{"formula": "Bi2Ge2Te5", "sg": "P3m1, trigonal", "xc": "r²SCAN+D4", "volume [Å^3/atom]": 32}
{"formula": "I6BrCl", "sg": "P1, triclinic", "xc": "HSE06+D3", "volume [Å^3/atom]": 38}
{"formula": "K2PtSiS4", "sg": "I4/mcm, tetragonal", "xc": "r2SCAN meta-GGA", "volume [Å^3/atom]": 23}
{"formula": "SrP", "sg": "P-62m, hexagonal", "xc": "r²SCAN+rVV10", "volume [Å^3/atom]": 28, "measured": "volume = 28.14 Å³/atom (diffraction)"}
{"formula": "Mn2O(SO4)", "sg": "I41/amd", "xc": "r²SCAN+U", "volume [Å^3/atom]": 12}
{"formula": "elemental tin", "sg": "R-3m, rhombohedral", "case": "treated as non-magnetic", "xc": "r2SCAN meta-GGA", "volume [Å^3/atom]": 41, "measured": "Sn (I41/amd): volume = 27.05 Å³/atom (diffraction)"}
{"formula": "magnesium carbodiimide", "sg": "Pnma, orthorhombic", "xc": "r2SCAN meta-GGA", "volume [Å^3/atom]": 11}
{"formula": "YPtAl2", "sg": "Cmcm, orthorhombic", "xc": "r2SCAN meta-GGA", "volume [Å^3/atom]": 19}
{"formula": "AgFeBr4", "sg": "P-42c", "xc": "r²SCAN+U+rVV10", "volume [Å^3/atom]": 31}
{"formula": "HgTh2N2S2", "sg": "C2/m", "xc": "r²SCAN+rVV10", "volume [Å^3/atom]": 20}
{"formula": "Ti2CuSi", "sg": "Cmcm, orthorhombic", "xc": "r2SCAN meta-GGA", "volume [Å^3/atom]": 15}
{"formula": "Zr2Al3C4", "sg": "P63/mmc, hexagonal", "xc": "DFT (PBE)", "volume [Å^3/atom]": 12}
{"formula": "Cs2GeAs2", "sg": "Ibam, orthorhombic", "xc": "r²SCAN+rVV10", "volume [Å^3/atom]": 36}
{"formula": "NaW2O6", "sg": "Cmcm, orthorhombic", "xc": "r2SCAN meta-GGA", "volume [Å^3/atom]": 13}
{"formula": "EuRhGeH", "sg": "P4/nmm, tetragonal", "xc": "r2SCAN meta-GGA", "volume [Å^3/atom]": 17}
{"formula": "Li2TeO4", "sg": "Imma", "xc": "DFT (PBE)", "volume [Å^3/atom]": 11, "measured": "Li2TeO4 (P4122): volume = 10.82 Å³/atom (diffraction)"}